Calculated properties

| Compound | Symmetry | Case | experiment | Functional | Remark | Result |
|---|---|---|---|---|---|---|
| wurtzite ZnS | P6$_3$mc | - | band gap = 3.91 eV (2H, 2 K, gap at Gamma) | GW (G0W0@PBE) | - | computed smallest direct gap 3.376 eV |
| C$_{14}$H$_{12}$Cl$_6$Si$_2$ | P-1 | - | - | HSE06+D3 | - | computed smallest direct gap 5.247 eV |
| gittinsite (CaZrSi$_2$O$_7$) | - | - | - | DFT (r2SCAN) | - | computed smallest direct gap 5.375 eV |
| α-SnO | P4/nmm | [001]–[110] shear strain: +1.2% | unstrained SnO (P4/nmm): smallest direct gap = 2.27 eV | r2SCAN+D3(BJ) | doubtful: the gap is so narrow that the bands may be crossed or inverted | computed smallest direct gap 2.254 eV |
| BaSrYNbO$_6$ | I-4 | - | - | hybrid DFT (HSE06) | - | computed smallest direct gap 4.827 eV |
| 3R-MoS$_2$ | - | - | MoS2 (2H, P63/mmc): hole mass = 0.8 m_e (in the basal plane, 20 K, ARPES) | HSE06+D3 | - | computed smallest direct gap 2.287 eV; hole mass (harmonic mean over directions) 0.716 m_e |
| NaSrGeNbO6 | F-43m | - | - | DFT (PBEsol) | - | computed smallest direct gap 3.087 eV |
| Ga$_4$Al$_3$P$_6$As | R3m | - | - | hybrid DFT (HSE06) | - | computed smallest direct gap 2.482 eV |
| ordered In$_{0.75}$Ga$_{0.25}$P$_{0.25}$As$_{0.75}$ | Cm | (001) in-plane biaxial strain of -2% | - | hybrid DFT (HSE06) | - | computed smallest direct gap 0.691 eV |
| LN-type ZnSnO$_3$ | - | uniaxial [1-100] strain of +1.2% | unstrained ZnSnO3 (R3c): band gap = 3.4 eV | WC | - | computed smallest direct gap 1.313 eV |
| Pb$_5$SnS$_6$ | P2/m | - | - | hybrid DFT (HSE06) | - | computed smallest direct gap 0.507 eV |
| SbOBr | P4/nmm | - | - | MS-B86bl | - | computed smallest direct gap 2.157 eV |
| CaV$_2$O$_6$ | P4/mmm | - | - | DFT (r2SCAN) | - | computed smallest direct gap 0.729 eV |
| HfSSe | P6$_3$mc | - | - | hybrid DFT (HSE06) | - | computed smallest direct gap 2.405 eV |
| Sr$_2$Ag$_2$ZrSe$_4$S | Cm | - | - | GW (G0W0@r2SCAN) | - | computed smallest direct gap 1.372 eV |
| anticotunnite Li$_2$O | - | uniaxial [001] strain of -1.5% | - | PBEsol+D3(BJ) | - | computed smallest direct gap 5.817 eV |